First-principles data

Compound	Space group	Functional	Result	experimental value
GaIn₃N₄(101̄0) surface	P6₃mc	r²SCAN+rVV10	surface energy 1.68 J/m2	-
TiIn₂O₅(203) surface	Pnma	r2SCAN meta-GGA	surface energy 1.18 J/m2	-
MoBe2	Fd-3m	r2SCAN meta-GGA	shear modulus 171 GPa; Young's modulus 403 GPa	-
ZrAsP(111̄) surface	C2/m	r2SCAN meta-GGA	work function 4.63 eV	-
Mo₂Cr₄O₉	P3̄c1	r²SCAN+U	shear modulus 100 GPa; Young's modulus 261 GPa	-
In₃Co	P4₂/mnm	r²SCAN+rVV10	volume 20.2 Å³/atom	volume 20.70 Å³/atom (diffraction)
CuIr	P4/nmm	r2SCAN meta-GGA	magnetic moment 0.00 μB/atom	-
γ-InSe	-	QSGW with the vertex	band gap by QSGW with the vertex 1.49 eV; least direct gap by QSGW with the vertex 1.49 eV	band gap 1.32 eV (rhombohedral, indirect), smallest direct gap 1.35 eV (rhombohedral)